PET-OMat-S (machine-learned potential) predicts that ScFe2 in Fd-3m has an isotropic aggregate V_P of 5.337 km s⁻¹, a polycrystalline transverse sound velocity of 3.257 km s⁻¹ and a Debye characteristic temperature from elastic data of 444.1 K.
SevenNet-l3i5 (machine-learned potential) predicts that Te in Pm-3m has an isotropic aggregate V_P of 2.937 km s⁻¹, a polycrystalline transverse sound velocity of 1.047 km s⁻¹ and a Debye characteristic temperature from elastic data of 110.8 K. In experiments on Te (P3121), the longitudinal speed of sound is 2610 m/s and the Debye temperature is 153 K (low-temperature value). In experiments on Te (P3221), the transverse speed of sound is 1.41 km/s (polycrystal, 98% dense, ultrasonic pulse-echo).
CHGNet 0.3.0 (machine-learned potential) gives ZnCdCo4O8 in F-43m, No. 216 an isotropic aggregate V_P of 5.052 km s⁻¹, a polycrystalline transverse sound velocity of 2.103 km s⁻¹ and a Debye characteristic temperature from elastic data of 324.1 K.
MEAM (force field) gives Mg in Fm-3m, No. 225 an isotropic aggregate V_P of 5.929 km s⁻¹, a polycrystalline transverse sound velocity of 3.242 km s⁻¹ and a Debye characteristic temperature from elastic data of 377.4 K. In experiments on Mg (P63/mmc), the longitudinal speed of sound is 5.77 km/s (polycrystal, 295 K) and the transverse speed of sound is 3.05 km/s (polycrystal, 295 K). In experiments on Mg (hcp, P63/mmc), the Debye temperature is 400 K.
SCC-DFTB (tight binding) gives open-framework Si (Si24) in Cmcm, No. 63 an isotropic aggregate V_P of 8.443 km s⁻¹, a polycrystalline transverse sound velocity of 4.835 km s⁻¹ and a Debye characteristic temperature from elastic data of 570.8 K. Experiment gives Si (Fd-3m) a longitudinal speed of sound of 9050 m/s (average value), a transverse speed of sound of 5.41 km/s and a Debye temperature of 636 K (calorimetric, near 0 K, from T^3 law).
MACE-MPA-0 (machine-learned potential) predicts that CsCl-type CoSi in Pm-3m, No. 221 has an isotropic aggregate V_P of 7.092 km s⁻¹, a polycrystalline transverse sound velocity of 3.043 km s⁻¹ and a Debye characteristic temperature from elastic data of 468.9 K. When CoSi (B20, P213) is measured, the Debye temperature is 625 K (from elastic constants).
SevenNet-0 (machine-learned potential) predicts that cubic perovskite CaRuO3 has an isotropic aggregate V_P of 6.636 km s⁻¹, a polycrystalline transverse sound velocity of 2.817 km s⁻¹ and a Debye characteristic temperature from elastic data of 412.1 K. In the lab, CaRuO3 (Pnma) shows a Debye temperature of 370 K (calorimetric, from low-temperature T^3 term, 3 to 10 K).
MACE-MPA-0 (machine-learned potential) predicts that CsCl-type TiRu has an isotropic aggregate V_P of 6.580 km s⁻¹, a polycrystalline transverse sound velocity of 3.465 km s⁻¹ and a Debye characteristic temperature from elastic data of 472.3 K.
PBE gives ZrCrN2 in P4/mmm an isotropic aggregate V_P of 8.044 km s⁻¹, a polycrystalline transverse sound velocity of 4.747 km s⁻¹ and a Debye characteristic temperature from elastic data of 706.3 K.
SevenNet-l3i5 (machine-learned potential) gives Ti3NbN4 in Pm-3m an isotropic aggregate V_P of 8.742 km s⁻¹, a polycrystalline transverse sound velocity of 4.490 km s⁻¹ and a Debye characteristic temperature from elastic data of 694.7 K.
LDA predicts that cubic antiperovskite Sr3PbO has an isotropic aggregate V_P of 4.110 km s⁻¹, a polycrystalline transverse sound velocity of 2.534 km s⁻¹ and a Debye characteristic temperature from elastic data of 280.9 K.
PET-MAD-S 1.6 (machine-learned potential) gives AuIn5S8 in F-43m, No. 216 an isotropic aggregate V_P of 4.367 km s⁻¹, a polycrystalline transverse sound velocity of 2.015 km s⁻¹ and a Debye characteristic temperature from elastic data of 238.3 K.